{"formula": "orthorhombic Sc₃TaN₄", "sg": "Cmmm", "xc": "the RPA on the bulk modulus (on r2SCAN's orbitals)", "bulk modulus K calculated within the RPA [GPa]": 247}
{"formula": "tetragonal Sc₄AuCd₃", "sg": "P4/mmm", "xc": "the RPA on the bulk modulus (on r2SCAN's orbitals)", "bulk modulus K calculated within the RPA [GPa]": 83.2}
{"formula": "chalcopyrite AgGaSe₂", "measured": "bulk modulus 59.8 GPa (chalcopyrite)", "xc": "the RPA on the bulk modulus (on r2SCAN's orbitals)", "bulk modulus K calculated within the RPA [GPa]": 60}
{"formula": "rhombohedral PdAu", "sg": "R-3m", "xc": "the RPA on the bulk modulus (on r2SCAN's orbitals)", "bulk modulus K calculated within the RPA [GPa]": 178.7}
{"formula": "Ga2Te3", "sg": "Cc", "xc": "the RPA on the bulk modulus (on r2SCAN's orbitals)", "bulk modulus K calculated within the RPA [GPa]": 31.7}
{"formula": "SrMg4Ge3", "sg": "P4/mmm", "xc": "the RPA on the bulk modulus (on r2SCAN's orbitals)", "bulk modulus K calculated within the RPA [GPa]": 55.4}
{"formula": "trigonal Ge₃Te₂Se", "sg": "P-3m1", "xc": "the RPA on the bulk modulus (on r2SCAN's orbitals)", "bulk modulus K calculated within the RPA [GPa]": 58.3}
{"formula": "trigonal Ti₆O", "sg": "P-31m", "xc": "the RPA on the bulk modulus (on r2SCAN's orbitals)", "bulk modulus K calculated within the RPA [GPa]": 136}
{"formula": "cubic Sr₂AuSb", "sg": "Fm-3m", "xc": "the RPA on the bulk modulus (on r2SCAN's orbitals)", "bulk modulus K calculated within the RPA [GPa]": 42}
{"formula": "cubic YZr₃N₄", "sg": "Pm-3m", "xc": "the RPA on the bulk modulus (on r2SCAN's orbitals)", "bulk modulus K calculated within the RPA [GPa]": 238}
{"formula": "cubic perovskite SrTiO₃", "measured": "bulk modulus 179 GPa", "xc": "the RPA on the bulk modulus (on r2SCAN's orbitals)", "bulk modulus K calculated within the RPA [GPa]": 189}
{"formula": "tetragonal ZnBeO₂", "sg": "I-42d", "xc": "the RPA on the bulk modulus (on r2SCAN's orbitals)", "bulk modulus K calculated within the RPA [GPa]": 185}
{"formula": "chalcopyrite LiAlTe₂", "xc": "the RPA on the bulk modulus (on r2SCAN's orbitals)", "bulk modulus K calculated within the RPA [GPa]": 33.3}
{"formula": "Th3MgC", "sg": "Pm-3m", "xc": "the RPA on the bulk modulus (on r2SCAN's orbitals)", "bulk modulus K calculated within the RPA [GPa]": 84.8}
{"formula": "Sc5SbSe4", "sg": "Immm", "xc": "the RPA on the bulk modulus (on r2SCAN's orbitals)", "bulk modulus K calculated within the RPA [GPa]": 82.4}
{"formula": "anti-post-perovskite V₃PN", "xc": "the RPA on the bulk modulus (on r2SCAN's orbitals)", "bulk modulus K calculated within the RPA [GPa]": 229}
{"formula": "orthorhombic ScMoSi", "sg": "Pnma", "xc": "the RPA on the bulk modulus (on r2SCAN's orbitals)", "bulk modulus K calculated within the RPA [GPa]": 152}
{"formula": "rhombohedral Ti₄C₃N", "sg": "R-3m", "xc": "the RPA on the bulk modulus (on r2SCAN's orbitals)", "bulk modulus K calculated within the RPA [GPa]": 267}
{"formula": "rutile-type TaO₂", "xc": "the RPA on the bulk modulus (on r2SCAN's orbitals)", "bulk modulus K calculated within the RPA [GPa]": 277}
{"formula": "rhombohedral Li₄SrAs₂", "sg": "R-3m", "xc": "the RPA on the bulk modulus (on r2SCAN's orbitals)", "bulk modulus K calculated within the RPA [GPa]": 40.8}
{"formula": "In2AlSb3", "sg": "Imm2", "xc": "the RPA on the bulk modulus (on r2SCAN's orbitals)", "bulk modulus K calculated within the RPA [GPa]": 50.5}
{"formula": "cubic Au₂ZrAl", "sg": "Fm-3m", "xc": "the RPA on the bulk modulus (on r2SCAN's orbitals)", "bulk modulus K calculated within the RPA [GPa]": 149.6}
{"formula": "chalcopyrite CuGaTe₂", "measured": "bulk modulus 44 GPa (chalcopyrite)", "xc": "the RPA on the bulk modulus (on r2SCAN's orbitals)", "bulk modulus K calculated within the RPA [GPa]": 55}
{"formula": "trigonal Si₃Te₂Se", "sg": "P-3m1", "xc": "the RPA on the bulk modulus (on r2SCAN's orbitals)", "bulk modulus K calculated within the RPA [GPa]": 57.1}
{"formula": "tetragonal Ag₂HgGeSe₄", "sg": "I-42m", "xc": "the RPA on the bulk modulus (on r2SCAN's orbitals)", "bulk modulus K calculated within the RPA [GPa]": 56}
{"formula": "tetragonal BaPtSi₃", "sg": "I4mm", "xc": "the RPA on the bulk modulus (on r2SCAN's orbitals)", "bulk modulus K calculated within the RPA [GPa]": 105}
{"formula": "monoclinic Cu₂ZnSiSe₃S", "sg": "Cm", "xc": "the RPA on the bulk modulus (on r2SCAN's orbitals)", "bulk modulus K calculated within the RPA [GPa]": 75.2}
{"formula": "geikielite (MgTiO₃)", "sg": "R-3", "measured": "bulk modulus 161 GPa (single crystal, high-pressure single-crystal X-ray diffraction)", "xc": "the RPA on the bulk modulus (on r2SCAN's orbitals)", "bulk modulus K calculated within the RPA [GPa]": 177}
{"formula": "tetragonal HfPd₇As₂", "sg": "I4/mmm", "xc": "the RPA on the bulk modulus (on r2SCAN's orbitals)", "bulk modulus K calculated within the RPA [GPa]": 166.9}
{"formula": "rhombohedral Zn₃Al₂Te₆", "sg": "R3", "xc": "the RPA on the bulk modulus (on r2SCAN's orbitals)", "bulk modulus K calculated within the RPA [GPa]": 38.6}
{"formula": "monoclinic Zr₄Zn₂O", "sg": "C2/m", "xc": "the RPA on the bulk modulus (on r2SCAN's orbitals)", "bulk modulus K calculated within the RPA [GPa]": 129}
{"formula": "cubic TaTc", "sg": "Pm-3m", "xc": "the RPA on the bulk modulus (on r2SCAN's orbitals)", "bulk modulus K calculated within the RPA [GPa]": 272}